At the DFT-PBE level, InScN$_{2}$ (C2/m) shows a computed minimum vertical band gap of 1.266 eV. According to HSE06@PBE, GaInN$_{2}$ (Pmc2$_{1}$) (under uniaxial strain of -0.5% in the [001] direction) has a computed minimum vertical band gap of 1.435 eV. Experimentally, In0.5Ga0.5N (alloy, wurtzite, P63mc) has a band gap of 1.75 eV (film, 295 K, optical absorption). According to HSE06@PBE, HfPbLi$_{2}$Se$_{4}$ (Pmm2) has a computed minimum vertical band gap of 1.302 eV. According to DFT-HSE06, InNaSe$_{2}$ (R$\bar{3}$m) has a computed minimum vertical band gap of 2.143 eV. According to DFT-PBE, Cr$_{2}$LiK$_{3}$O$_{8}$ (P$\bar{3}$m1) has a computed minimum vertical band gap of 2.832 eV. At the vdW-DF level, Sn$_{2}$ZnMgO$_{6}$ (Pm) (under uniaxial strain of +1% in the [010] direction) shows a computed minimum vertical band gap of 0.616 eV. At the WC level, Lu$_{2}$MgO$_{4}$ (I4/mmm) shows a computed minimum vertical band gap of 3.307 eV. According to HSE06@PBE, hexagonal In2GaAlO6 (P-6m2, no. 187) (-3% biaxial strain in the (0001) plane) has a computed minimum vertical band gap of 3.736 eV. At the DFT-PBE level, Ca$_{2}$AsI (R$\bar{3}$m) shows a computed minimum vertical band gap of 2.074 eV. At the DFT-HSE06 level, ZrIn$_{2}$N$_{2}$S$_{2}$ (P$\bar{6}$m2) shows a computed minimum vertical band gap of 0.176 eV. According to HSE06@PBE, Ba$_{3}$B$_{2}$As$_{4}$ (P2$_{1}$2$_{1}$2$_{1}$) ((010) biaxial strain, ε = +1%) has a computed minimum vertical band gap of 2.055 eV. At the HSE06@PBE level, 4H-SiC (P6$_{3}$mc) ((0001) biaxial strain, ε = -0.75%) shows a computed minimum vertical band gap of 4.390 eV. Experimentally, unstrained SiC (3C, F-43m) has a smallest direct gap of 6.0 eV (298 K). At the DFT-PBE level, SiO$_{2}$ (Fd$\bar{3}$m) (under uniaxial strain of +1.2% in the [001] direction) shows a computed minimum vertical band gap of 5.353 eV. Experimentally, unstrained SiO2 (P42/mnm) has an optical gap of 8.75 eV (single crystal, 290 K, optical absorption threshold). At the HSE06@PBE level, hexagonal BN (biaxially strained by +3% in the (0001) plane, cell otherwise fixed) shows a computed minimum vertical band gap of 4.585 eV. Measurements on BN (hexagonal (h-BN), P63/mmc) find a smallest direct gap of 6.4 eV (film, 300 K, photocurrent spectroscopy). At the DFT-PBE level, a nanosheet of PtSnSe$_{4}$ (-2% in-plane biaxial strain) shows a computed minimum vertical band gap of 1.237 eV. According to DFT (LDA), B2NP (C2/m) has a computed minimum vertical band gap of 1.094 eV. According to HSE06@PBE, Tl2Ga2SeTe3 (Fmm2) has a computed minimum vertical band gap of 0.613 eV. At the HSE06@PBE level, Ga3PAs2 (Imm2) (+3.38% shear strain between [010] and [100]) shows a computed minimum vertical band gap of 1.628 eV. According to DFT (LDA), TaNa$_{2}$SbO$_{6}$ (Fm$\bar{3}$m) (pressure: 12 GPa) has a computed minimum vertical band gap of 3.739 eV. According to HSE06@PBE, wurtzite GaAs (P63mc) (+0.75% uniaxial strain along [0001]) has a computed minimum vertical band gap of 1.036 eV. In experiments on unstrained GaAs (cubic, F-43m), the band gap is 1.4 eV (298 K). At the DFT-HSE06 level, PbHg$_{2}$S$_{2}$Se (I$\bar{4}$m2) shows a computed minimum vertical band gap of 1.101 eV. At the GW (G0W0@PBEsol) level, NbF5 (I4/m) shows a computed minimum vertical band gap of 8.117 eV. According to GW (G0W0@PBE), TeCrO6 (Pm) has a computed minimum vertical band gap of 2.858 eV. According to RPBE, ZB InP (biaxially strained by +2% in the (001) plane, cell otherwise fixed) has a computed minimum vertical band gap of 0.538 eV. When unstrained InP (F-43m) is measured, the band gap is 1.3 eV (300 K).